DFT results

Formula  Symmetry  System  Method  Remark  Result  experiment
Ga2TeSe  P-6m2  -3% biaxial strain in the (0001) plane, other dimensions held  PET-OMat-S+D3(BJ) (machine-learned potential)  -  energy relative to the unstrained cell 16.52 meV/atom; mean in-plane stress, positive in tension -3.466 GPa  -
WHfSe4  -  2D slab  PBEsol  -  mean distance to the nearest neighbour 2.572 Å; height between the outermost atoms 3.328 Å; lattice constant a 3.469 Å; lattice constant b 6.011 Å; mean distance from the W site to its 6 nearest neighbours 2.561 Å  -
TaSiC2  Pmm2  -  PBEsol  -  density of states within about 0.2 eV of the Fermi level 0.363 states/eV per atom  -
HfCe2O6  Immm  -  PBEsol  -  calculated smallest direct gap 2.021 eV  -
GaAu2Gd2As  P-6m2  -  r2SCAN  -  density of states at the Fermi level 0.448 states/eV per atom; largest spin moment on one atom 7.099 μB  -
ZnSbBiS  P4/nmm  under 3 GPa pressure  CHGNet 0.3.0 (machine-learned potential)  -  volume 23.8 Å³ per atom  -
ScNaCs2F6  Fm-3m  -  LDA  -  density 4.696 g/cm³; mean distance to the nearest neighbour 2.242 Å; lattice constant a 8.587 Å; mean distance from the Sc site to its 6 nearest neighbours 2.007 Å  a = 8.853 Å (cubic, perovskite-related)
PbNi4MgSi2  P-6m2  -  SevenNet-0 (machine-learned potential)  doubtful: it relaxed to a cell whose proportions differ from the given one's by over 8%; without LO-TO splitting  top optical phonon 372 cm⁻¹  -
B2 RuAl  Pm-3m  +1.5% biaxial strain in the (111) plane, other dimensions held  PBEsol  -  density of states within about 0.2 eV of the Fermi level 0.812 states/eV per atom; mean Fermi velocity 5.465 10⁵ m/s; energy relative to the unstrained cell 9.185 meV/atom; mean in-plane stress, positive in tension 7.371 GPa  -
SnZnCdO4  Imma  (010) in-plane biaxial strain of +0.8%  PBEsol  -  volume 12.9 Å³ per atom  -
Al3GaIn2N6  Cm  uniaxial [100] strain of +2.4%  PBEsol  -  longest distance from N to its first shell of neighbours 2.173 Å; mean transverse strain -0.655 %  -
GaPN2O  Cm  (001) in-plane biaxial strain of +1.5%  PBEsol  -  lattice constant a 5.423 Å; lattice constant b 8.925 Å; lattice constant c 5.016 Å; density 3.960 g/cm³; mean distance to the nearest neighbour 1.660 Å; shortest distance from P to its first shell of neighbours 1.569 Å  -
ordered Ba0.5Sr0.5HfO3  P4/mmm  uniaxial [110] strain of +2%, laterally clamped  PBE  doubtful: the cells may differ in a second way, such as a distortion that only some of them made, so their differences needn't come from the stated change  mean distance to the nearest neighbour 2.252 Å; shortest distance from Sr to its first shell of neighbours 2.819 Å; longest distance from Sr to its first shell of neighbours 3.098 Å  -
ReTi2WS8  P-6m2  (0001) in-plane biaxial strain of +0.8%  PBE  doubtful: the average over energy may be far from the value at the Fermi level itself, and can even change the other way  density of states within about 0.4 eV of the Fermi level 0.364 states/eV per atom; spin polarisation near the Fermi level 8.80 %  -
ordered Cd0.5Zn0.5O  P3m1  (0001) in-plane biaxial strain of +1%  PET-OMat-S (machine-learned potential)  -  volume 14.8 Å³ per atom  -
V3Cu2S6Te  P-62m  -  PET-MAD-S 1.6 (machine-learned potential)  without LO-TO splitting  top optical phonon 474 cm⁻¹  -
NbRu3O8  Cmmm  -  PBE  -  longest distance from O to its first shell of neighbours 2.065 Å  -
Sc2BN3  P-3m1  -  PBEsol  -  volume 9.2 Å³ per atom  -
La2MoN2O2  P-6m2  at 10 GPa  PBEsol  doubtful  net moment 0.16 μB per atom  -
Cr2WTi2B5  R-3m  -  PBE  -  volume 10.3 Å³ per atom  -
V6AlSiC4  P-6m2  -  r2SCAN  -  density of states within about 0.4 eV of the Fermi level 0.529 states/eV per atom  -
AlB2P2Sb  P3m1  -  r2SCAN  -  mean electron mass 0.34 electron masses  -
ordered GaP0.2As0.4Sb0.4  R3m  -  PBE  -  energy of formation -0.25 eV per atom  -
Rh  Fm-3m  -  PBEsol  -  bulk modulus 296 GPa  bulk modulus = 251 GPa (powder, 295 K, X-ray diffraction in a diamond anvil cell)
B3NPAs  P3m1  -  PET-OMat-S (machine-learned potential)  -  energy of formation -0.03 eV per atom  -
CSi2  P3m1  -  r2SCAN  -  density 2.963 g/cm³; mean distance to the nearest neighbour 1.984 Å; lattice constant a 3.049 Å; lattice constant c 18.99 Å; mean distance from the C site to its 4 nearest neighbours 1.850 Å  -
CdSbS3  C2/m  -  PBE+D3(BJ)  -  volume 23.5 Å³ per atom  -
SnMgO2  P4mm  using the CdSnO2 cell parameters  rVV10  -  hole mass (harmonic mean over directions) 1.170 m_e  -
MgCdZnO3  Imm2  +1.5% uniaxial strain along [100]  TASK  -  calculated smallest direct gap 2.017 eV  -
Ca6As3Br2Cl  P31m  -  PBEsol  -  calculated smallest direct gap 1.759 eV  -
NbFePb2O6  Fm-3m  under 5 GPa pressure  PW91  -  density of states within about 0.2 eV of the Fermi level 0.254 states/eV per atom; spin polarisation near the Fermi level 7.92 %; largest spin moment on one atom 3.679 μB  PbFe0.5Nb0.5O3 (alloy, rhombohedral perovskite, R3) at ambient pressure: ordered moment = 2.55 μB (polycrystal, for Fe, 4.2 K, neutron diffraction)
Ni3CoFe4  I4/mmm  -  PBEsol  -  volume 10.7 Å³ per atom  -